* NbPt in P6<sub>3</sub>/mmc, #194: DFT-r2SCAN volume 19.0 Å³/atom
* YScGaN<sub>3</sub> in P3m1, #156: LAK energy of formation -1.29 eV/atom
* HfWTiC<sub>3</sub> in P3m1, #156: DFT-PBEsol lowest optical phonon at the zone centre (negative if imaginary) 95.60 cm⁻¹, resistivity from phonons at 300 K (in the basal plane) 75.22 μΩ cm, resistivity from phonons at 300 K (along c) 60.13 μΩ cm, electron-phonon coupling constant λ 1.443, electrons' mean free path at 300 K 3.488 nm
* rock-salt hafnium carbide in Fm-3m, #225: WC density of states within about 0.4 eV of the Fermi level 0.151 states/eV per atom
* GaBP2 in R3m: PET-MAD-S 1.6 (machine-learned potential) (remark: without LO-TO splitting) top optical phonon 716 cm-1
* scandium monoselenide (ScSe) in P6<sub>3</sub>/mmc, #194: optB88-vdW volume 21.0 Å³/atom; vs experiment: ScSe (Fm-3m): volume 20.09 Å³/atom (diffraction)
* zinc oxide (ZnO), P = 7.5 GPa: DFT-PBE volume 11.8 Å³/atom; vs experiment: ZnO (P63mc) at ambient pressure: volume 11.90 Å³/atom (293 K, diffraction)
* layered alpha-lithium aluminate, P = 4.5 GPa: PET-MAD-S 1.6 (machine-learned potential) mean lattice thermal conductivity at 300 K 31.93 W/(m K), lattice thermal conductivity across the c axis at 300 K 41.08 W/(m K), lattice thermal conductivity along the c axis at 300 K 13.62 W/(m K), mean lattice thermal conductivity at 300 K with a single isotope of each element 33.87 W/(m K); vs experiment: LiAlO2 (P41212) at ambient pressure: thermal conductivity 13.5 W/(m K) (300 K, experimental value quoted from Ortiz et al.)
* GeSi5 in I-4m2: DFT-PBE energy of formation 0.01 eV/atom
* CaMgS2 in P4/mmm: DFT-r2SCAN (remark: doubtful: it includes the strain energy of another functional's geometry) energy of mixing from CaS and MgS in the Fm-3m structure 81.53 meV/atom
* rhombohedral lithium niobate in R3c, #161: PET-OMAD-S (machine-learned potential) bulk modulus 110 GPa; vs experiment: bulk modulus 112 GPa
* ordered Mg<sub>0.5</sub>Zn<sub>0.5</sub>O in P4/mmm, #123, (001)-plane biaxial strain: +2.4%: DFT-PBE theoretical band gap 1.41 eV; vs experiment: Mg0.5Zn0.5O (alloy, P63mc): band gap 4.5 eV (film)
* TaVN in P3m1, #156: DFT-PBEsol (remark: without LO-TO splitting) top optical phonon 590 cm-1
* TaNbCN in P3m1, #156, at the lattice parameters of TaMoCN: DFT-PBEsol mean distance to the nearest neighbour 2.199 Å, mean distance from the Nb site to its 6 nearest neighbours 2.221 Å
* NbMoHfC in P-6m2, #187: DFT-PBEsol energy of formation -0.22 eV/atom
* NbSiAs in P4/nmm, #129, P = 4 GPa: DFT-PBEsol phonon-limited resistivity at 300 K 33.2 μΩ cm; vs experiment: NbSiAs (P4/nmm) at ambient pressure: resistivity 410 μΩ cm (300 K)
* ordered Mg<sub>0.5</sub>Cd<sub>0.5</sub>Te in P-4m2, #115: PBEsol+D3(BJ) volume 32.3 Å³/atom
* ordered Ge<sub>0.25</sub>Si<sub>0.75</sub> in P3m1, #156, uniaxially strained by -1% along [0001]: GW (G0W0@PBE) theoretical smallest direct gap 1.129 eV
* cesium auride (CsAu) in Pm-3m, #221: AM05 volume 37.0 Å³/atom; vs experiment: volume 38.60 Å³/atom (293 K, diffraction)
* cubic perovskite rubidium magnesium fluoride: r2SCAN+D3(BJ) energy of formation -3.58 eV/atom
* ZrMo<sub>2</sub> Laves phase: DFT-PBEsol theoretical band gap 0.00 eV; vs experiment: band gap 0 eV (Laves, a metal, no gap)
* KNa<sub>3</sub>Mg<sub>4</sub>Sb<sub>4</sub> in I4mm, #107: DFT-PBEsol (remark: doubtful) static permittivity 16.6
* TaMoN<sub>2</sub> in Pmm2, #25: r2SCAN+SOC energy of formation -0.87 eV/atom
* HgInO2 in P63/mmc: DFT-PBE volume 16.6 Å³/atom